DFT results

| formula | space group | theory | E_f [eV/atom] | experimental value |
|---|---|---|---|---|
| GeSi2S6 | C222 | PBEsol | -0.31 | - |
| NaI | P63/mmc | PBE+D3(BJ) | -1.45 | NaI (Fm-3m): formation enthalpy = -287.7 kJ/mol (compiled standard enthalpy) |